Formula & Space group & Method & V/N [Å3/atom] & measured \\
\hline
MgGa & P$\bar{1}$, #2 & PET-OMat-S (machine-learned potential) & 19.7 & MgGa (I41/a): volume 19.16 Å³/atom (diffraction) \\
SnSb$_2$Te$_4$ & C2/m, #12 & r2SCAN+rVV10 & 32.8 & SnSb2Te4 (R-3m): volume 31.94 Å³/atom (diffraction) \\
NiIrCu$_{12}$ & P$\bar{1}$, #2 & r2SCAN+rVV10 & 11.5 & - \\
HfSSe & P2$_1$/m, #11 & DFT-LDA & 22.0 & - \\